DFT results

PBE gives Pb_{Sc} in AlSc2N3 (Immm, no. 71) (1 in 10) an energy of substitution of 7.61 eV.
HSE06@PBE gives Ga2TeSe (R3m, no. 160) a calculated bandgap energy of 0.72 eV. Measurements on GaTe0.5Se0.5 (alloy, monoclinic, C2/m) find a band gap of 1.8 eV (nanostructure, photoluminescence).
PBEsol gives CuIn2O4 (I41/amd) a density of states within about 0.4 eV of the Fermi energy of 0.529 states/eV per atom, a spin polarization ratio near the Fermi energy of -68.60 % and a highest spin magnetic moment among all atomic sites of 0.594 μ_B.
r2SCAN gives a (010) slab of Ge3SSeTe (Cm, no. 8) (6.0 Å film) an electron affinity (EA) of 4.44 eV.
rVV10 predicts that neutral v_{Cr} (site 2 of 2) in GeCr2SiTe6 (R3, no. 146) (30-atom cell) (remark: doubtful: the moment doesn't fit the electron count, so bands are partly filled on this k-mesh) has a calculated electronic gap between occupied and empty levels of 0.000 eV.
PBEsol gives a (11-20) slab of MoTaN2 (P3m1, no. 156) (7.7 Å film) an E_vac − E_F of 4.01 eV.
PBEsol predicts that a (100) slab of NiPtV (Imm2, no. 44) (4.0 Å film) has an E_vac − E_F of 4.89 eV.
PBEsol predicts that a (11-20) slab of Ga2In3P3As2 (R3m, no. 160) (6.1 Å film) has a surface energy σ of 0.67 J m-2.
PBEsol gives Zn substituting for Al (next to 8 Al and 4 Ta) in TaNbAl6 (P4/mmm) (4.17% Zn) a density of states within about 0.4 eV of the Fermi energy of 0.194 states/eV per atom.
PET-OMat-S (machine-learned potential) predicts that the (100) surface of YNi2B2C (I4/mmm) (5.3 Å film) has a surface energy σ of 2.05 J m-2.
MACE-MPA-0+D3(BJ) (machine-learned potential) gives SiGe3N4O2 (P1, no. 1) a Voigt–Reuss–Hill shear modulus of 61.14 GPa, an E_Hill of 149.5 GPa, a max. Γ phonon freq. (computed cell) of 931.8 1/cm and an enthalpy of mixing ΔH_mix from the Cmc21 end members Si2N2O and Ge2N2O of 1.532 meV/atom.
PBE gives NbNO (I41md, no. 109) a cell length a of 3.928 Å, a lattice parameter c of 10.34 Å, a volumetric mass density of 5.116 g/cc, a nearest-neighbor distance averaged over all atoms of 1.935 Å and a shortest interatomic distance d_min of 1.918 Å.
revPBE+D3(BJ) predicts that a nanosheet of gamma-gallium(II) selenide (R3m, no. 160) (1 layer) has a valence band maximum below the vacuum level of 5.83 eV. When GaSe (phase not stated) is measured, the ionisation energy is 5.4 eV.
PBE predicts that a (010) slab of PdAg2O2 (Immm, no. 71) (9.1 Å film) has an E_vac − E_F of 5.10 eV.
rVV10 gives a nanosheet of manganese trichloride (P3212, no. 153) (2 layers) (remark: not the ground state) a magnetization M of 1.00 μB per atom.
PBE gives a (11-20) slab of CuAl (R-3m, no. 166) (5.6 Å film) a density of states within about 0.2 eV of the Fermi energy of 0.409 states/eV per atom.
MS2 gives neutral Se_{S} (site 2 of 4) in a sheet of Hf3S4Se2 (27-atom cell) an electron affinity (EA) of 5.04 eV.
MACE-MPA-0 (machine-learned potential) predicts that Cd2Pb3SeTe4 (R-3m, no. 166) (remark: without LO-TO splitting) has a top zone-centre optical mode of 130 1/cm.
SevenNet-l3i5 (machine-learned potential) gives TaVC2 (P4/mmm, no. 123) a formation energy of -0.49 eV per atom.
GFN1-xTB (tight binding) predicts that AlGa5As5Sb (P3m1, no. 156) has an elastic constant C44 of 21.63 GPa, a Poisson's ratio (Hill) of 0.310 and a Vickers hardness (empirical model) of 3.771 GPa.
BLYP gives the (100) surface of Ti2SiGe (Pmn21) (3.7 Å film) an E_vac − E_F of 3.81 eV.
PBE predicts that face-centered cubic cobalt has a density of states within about 0.4 eV of the Fermi energy of 1.141 states/eV per atom, a spin polarization ratio near the Fermi energy of -69.28 %, a highest spin magnetic moment among all atomic sites of 1.660 μ_B, a directionally averaged bare plasma frequency of 7.458 eV and an orientation-averaged ρλ product of 4.564 10⁻¹⁶ Ω m². In experiments on Co (P63/mmc), the plasma energy is 3.97 eV (Drude fit by eye to infrared optical constants) and the product of resistivity and mean free path is 12.2 10⁻¹⁶ Ω m² (film, by Fuchs' model, Fuchs-Sondheimer fit of resistivity against thickness). In experiments on Co (cubic close-packed (fcc), nanocrystalline, Fm-3m), the ordered moment is 1.8 μB (film, 21.6 nm, for Co, 300 K, SQUID magnetometry).
optB86b-vdW gives neutral N_{i} in Sn6CuAu5 (R-3, no. 148) (24-atom cell) a density of states within about 0.4 eV of the Fermi energy of 0.369 states/eV per atom.
PBEsol predicts that the (0001) surface of WSn2 (P6222) (10.0 Å film) has a surface energy σ of 1.15 J m-2.
PBEsol gives a (11-20) slab of AlNiCo (P3m1, no. 156) (6.5 Å film) an E_vac − E_F of 4.41 eV.
HSE06 gives a (11-20) slab of ZnHgCdSe3 (P3m1, no. 156) (6.3 Å film) a calculated bandgap energy of 2.17 eV.
AM05 gives neutral B_{i} in C14 Al2Hf (36-atom cell, Al-rich) (remark: doubtful: it includes the strain energy of another functional's geometry) an energy of formation of 2.20 eV.
PBE+D3(BJ) gives a nanosheet of SnSSe (P3m1, no. 156) (2 layers) a valence band maximum below the vacuum level of 6.24 eV.
LDA predicts that a (100) slab of lanthanum aluminum oxide (I4/mcm, no. 140) (8.1 Å film) has a surface energy σ of 1.68 J m-2.
r2SCAN predicts that neutral H_{i} in ZrHf3S8 (P-3m1, no. 164) (36-atom cell, from the pure elements) (remark: doubtful: it includes the strain energy of another functional's geometry) has an energy of formation of 1.00 eV.
PBEsol predicts that a nanosheet of stannous oxide has an electron affinity (EA) of 2.55 eV.
PBEsol gives AgLiF2 (R-3m, no. 166) a formation energy of -1.95 eV per atom.